Simulation summary

C7H3ClN2O2 in P-1 / rVV10 / computed smallest valence-to-conduction band gap at the same k-point 2.502 eV
stannic sulfide (SnS2), two-dimensional (2D) nanosheet, +2.4% equibiaxial in-plane strain / GLLB-SC / computed smallest valence-to-conduction band gap at the same k-point 3.171 eV
In5Ga2AlN8 in P3m1 / HSE06 hybrid DFT / computed smallest valence-to-conduction band gap at the same k-point 1.234 eV
C28H16S2 in P21/c, 4.5 GPa / DFT-LDA / computed smallest valence-to-conduction band gap at the same k-point 1.831 eV
cesium hexafluorobromate(V) (CsBrF6) in R-3m, uniaxial strain ε = +1.5% along [0001] / PBEsol+D3(BJ) / computed smallest valence-to-conduction band gap at the same k-point 4.118 eV
trizirconium tetranitride (Zr3N4) in R-3m / WC / computed smallest valence-to-conduction band gap at the same k-point 1.114 eV [lab value: Zr3N4 (cubic (c-Zr3N4), I-43d): band gap = 1.6 eV]
B-ditantalum pentoxide, uniaxial strain ε = -3% along [100] / HSE06 hybrid DFT / computed smallest valence-to-conduction band gap at the same k-point 5.053 eV / total energy per atom referenced to zero strain 10.04 meV atom⁻¹ / stress along the uniaxial loading direction (positive for tension) -8.687 GPa [lab value: unstrained Ta2O5 (Amm2): band gap = 4.0 eV (powder, diffuse reflectance)]
barium metastannate (BaSnO3) in R-3, 10 GPa / SCAN0 / computed smallest valence-to-conduction band gap at the same k-point 6.307 eV [lab value: BaSnO3 (cubic perovskite, Pm-3m) at ambient pressure: smallest direct gap = 3.57 eV (single crystal, 300 K, STEM-EELS)]
Hf3PtSe8 in P-3m1 / DFT-LDA / computed smallest valence-to-conduction band gap at the same k-point 0.961 eV
Ga2AlN3 in P3m1, biaxially strained by -1% in the (0001) plane / r2SCAN meta-GGA / computed smallest valence-to-conduction band gap at the same k-point 2.924 eV [lab value: Ga2AlN3 (alloy, P63mc): band gap = 4.09 eV (film, photoluminescence peak)]
Cs2MgSi in Cmcm / DFT-LDA / computed smallest valence-to-conduction band gap at the same k-point 0.258 eV
Al2B6N5P3 in P3m1 / HSE06 hybrid DFT / computed smallest valence-to-conduction band gap at the same k-point 1.897 eV / median ħω of optical transitions 8.486 eV
Rb3Cs3Cd6AsP5 in P31m, -2.25% strain along the [1-100] axis, no transverse cell relaxation / revPBE0 / computed smallest valence-to-conduction band gap at the same k-point 1.541 eV
B7N5P2 in I-4m2 / HSE06 hybrid DFT / computed smallest valence-to-conduction band gap at the same k-point 2.043 eV
Co4As4Te3Se in R3 / HSE06 hybrid DFT / computed smallest valence-to-conduction band gap at the same k-point 1.287 eV / directionally averaged hole effective mass (harmonic mean) 0.257 m_e
Cu2In2Te3S in C2, +2.4% uniaxial strain along [001] / HSEsol / computed smallest valence-to-conduction band gap at the same k-point 0.907 eV